Simulation summary

trigonal CaCd₂P₂ (P-3m1) was studied in PBE, where its mean atomic volume equals 22.7 A^3/atom. In the lab, it shows a volume of 22.28 Å³/atom (diffraction).
2H-SiC (P6₃mc) (under biaxial strain of +1.5% in the (10-10) plane) was studied in Tersoff (force field), where its mean atomic volume equals 10.6 A^3/atom. Experiment gives unstrained SiC (P63mc) a volume of 10.34 Å³/atom (diffraction).
Within PBEsol, rock salt ScAs (Fm-3m) (P = 5 GPa) is found to have a bulk modulus K of 112 GPa.
B2 IrAl (Pm-3m) (-0.5% biaxial strain in the (001) plane) was studied in r2SCAN (remark: doubtful), where its average DOS within approximately ±0.2 eV of the Fermi level equals 0.216 states/eV per atom and its Fermi-surface average of vF equals 4.069 10⁵ m/s.
SiGeO4 (I41md) was studied in PBE, where its me* equals 0.32 m_0.
Within PBEsol, hcp Sc (P63/mmc) (at 2 GPa) is found to have a unit cell dimension a of 3.243 angstrom, a lattice parameter c of 5.022 angstrom, a ρ_calc of 3.264 g/cm³, an average nearest-neighbor distance of 3.132 angstrom, a shortest center-to-vertex distance in the Sc coordination polyhedron of 3.132 angstrom and a longest center-to-vertex distance in the Sc coordination polyhedron of 3.243 angstrom. When Sc (P63/mmc) at ambient pressure is measured, the density is 3.01 g/cm³. When Sc (alpha, hcp, P63/mmc) at ambient pressure is measured, a = 3.308, c = 5.268 Å (298 K).
Within PBEsol, α-Hf (remark: without LO-TO splitting) is found to have a top zone-centre optical mode of 105 1/cm.
Within r2SCAN, rock-salt ScS (Fm-3m) (+1.6% uniaxial strain along [001]) is found to have an average DOS within approximately ±0.2 eV of the Fermi level of 0.525 states/eV per atom, a Fermi-surface average of vF of 7.285 10⁵ m/s, a ħω_p (directional average) of 6.650 eV, an in-plane Drude plasma frequency of 6.716 eV, a ħω_p,c of 6.516 eV and a product of resistivity and electron mean free path, averaged over directions of 8.652 10⁻¹⁶ Ω m².
Within MACE-MPA-0 (machine-learned potential), tetragonal NbCo₂Cu (P4/mmm) is found to have a formation energy from the elements of 0.00 eV per atom.
Within PBEsol+SOC, ZrMoSi2 (R-3m) (on the lattice of ZrTaSi2) is found to have an average DOS within approximately ±0.2 eV of the Fermi level of 0.642 states/eV per atom and a Fermi-surface average of vF of 3.291 10⁵ m/s.
tetragonal NiCu (P4/mmm) (same cell size and shape as IrCu) was studied in PBE, where its average DOS within approximately ±0.2 eV of the Fermi level equals 1.511 states/eV per atom, its Fermi-surface average of vF equals 2.307 10⁵ m/s, its spin polarization near the Fermi level equals -69.20 % and its maximum atom-resolved spin moment equals 0.430 Bohr magnetons.
rhombohedral Ta₂MoB₆ (R-3m) was studied in rSCAN, where its mean atomic volume equals 9.0 A^3/atom.
tetragonal MoAs (I4₁md) was studied in PET-OMAD-S (machine-learned potential), where its bulk modulus K equals 189 GPa.
Within r2SCAN, tetragonal Ta₂Si (I4/mcm) is found to have an average DOS within approximately ±0.2 eV of the Fermi level of 0.499 states/eV per atom.
Within PBEsol, cubic CsRb₃H₄ (Pm-3m) is found to have a ρ_calc of 2.976 g/cm³, an average nearest-neighbor distance of 3.016 angstrom, a unit cell dimension a of 6.032 angstrom, an average distance between Cs and its 6 nearest neighbours of 3.016 angstrom and an average distance between Rb and its 6 nearest neighbours of 3.016 angstrom.
Within PBEsol, rock-salt TaC (Fm-3m) (+0.5% biaxial strain in the (001) plane) is found to have a calculated energy gap of 0.00 eV.
LuPd2Sn (Fm-3m) was studied in r2SCAN, where its average DOS within approximately ±0.2 eV of the Fermi level equals 0.411 states/eV per atom and its Fermi-surface average of vF equals 6.118 10⁵ m/s.
Within LDA, rhombohedral K₄ZnAs₂ (R-3m) is found to have a lowest Γ-point phonon frequency excluding acoustic modes (imaginary reported as negative) of 37.06 1/cm.
trigonal InSbNAs (P3m1) (same cell size and shape as InGaNAs) was studied in r2SCAN, where its calculated energy gap equals 0.00 eV.
hexagonal CdSe (P6₃/mmc) was studied in PET-OMAD-S (machine-learned potential), where its bulk modulus K equals 69 GPa. When CdSe (wurtzite, P63mc) is measured, the bulk modulus is 53 GPa.
rhombohedral ScGaN₂ (R-3m) was studied in PBEsol on HSE06 bands+SOC (remark: doubtful), where its isotropically averaged electron mobility μe at 300 K equals 276.3 cm2/V·s, its μe in the basal plane at 300 K equals 266.8 cm2/V·s, its μn (∥ c, T = 300 K) equals 295.3 cm2/V·s, its average electron mobility in the strained plane at 300 K equals 266.8 cm2/V·s, its out-of-plane electron mobility at 300 K under in-plane strain equals 295.3 cm2/V·s and its hole mobility at 300 K averaged over x, y and z equals 115.5 cm2/V·s.
GeSiC2 (P-4m2) was studied in PET-OMAD-S (machine-learned potential), where its formation energy from the elements equals 0.06 eV per atom.
Within r2SCAN, cubic Mo (Im-3m) (strained +4.5% in shear between [001] and [110]) (remark: doubtful) is found to have an elastic strain energy of 10.68 meV atom⁻¹.
GaAl2BN4 (I-42m) was studied in PBEsol, where its directional harmonic mean hole mass ⟨1/mh*⟩⁻¹ equals 0.600 m_0.
Within RPBE, rock salt TiN (+2% strain along [111], no Poisson relaxation) is found to have a calculated energy gap of 0.00 eV. In the lab, unstrained TiN (rock-salt (B1), Fm-3m) shows a band gap of 0 eV (a metal, no gap).
rock salt SrSe was studied in PET-OMAD-S (machine-learned potential), where its Voigt–Reuss–Hill shear modulus equals 26.74 GPa, its isotropic Young's modulus in the Voigt–Reuss–Hill (VRH) scheme equals 65.74 GPa, its elastic stiffness c11 equals 98.96 GPa, its elastic stiffness c12 equals 11.28 GPa, its elastic stiffness c44 equals 18.98 GPa and its Voigt-Reuss-Hill Poisson ratio ν_VRH equals 0.230.
Within PBE0@PBE, hexagonal La2O3 (P-3m1) (at 10 GPa) is found to have a calculated energy gap of 6.35 eV. Experimentally, La2O3 (P-3m1) at ambient pressure has a band gap of 5.4 eV.
cubic ZnS (under biaxial strain of +0.8% in the (001) plane) was studied in Stillinger-Weber (force field), where its elastic strain energy equals 0.648 meV atom⁻¹ and its mean in-plane stress (negative in compression) equals 0.651 GPa.
rock salt ZnO (Fm-3m) was studied in WC, where its me* equals 0.18 m_0. As measured, ZnO (wurtzite, P63mc) has an electron mass of 0.27 m_e.
tetragonal IrO₂ (P4₂/mnm) was studied in PBE, where its mean atomic volume equals 11.0 A^3/atom. Experiment gives IrO2 (P42/mnm) a volume of 10.68 Å³/atom (diffraction).
hexagonal ZnSe (P6₃/mmc) was studied in PBE+D3(BJ) (remark: doubtful), where its average DOS within approximately ±0.2 eV of the Fermi level equals 0.084 states/eV per atom.
LiNi2Si (Fm-3m) was studied in WC, where its average DOS within approximately ±0.2 eV of the Fermi level equals 0.574 states/eV per atom and its Fermi-surface average of vF equals 5.196 10⁵ m/s.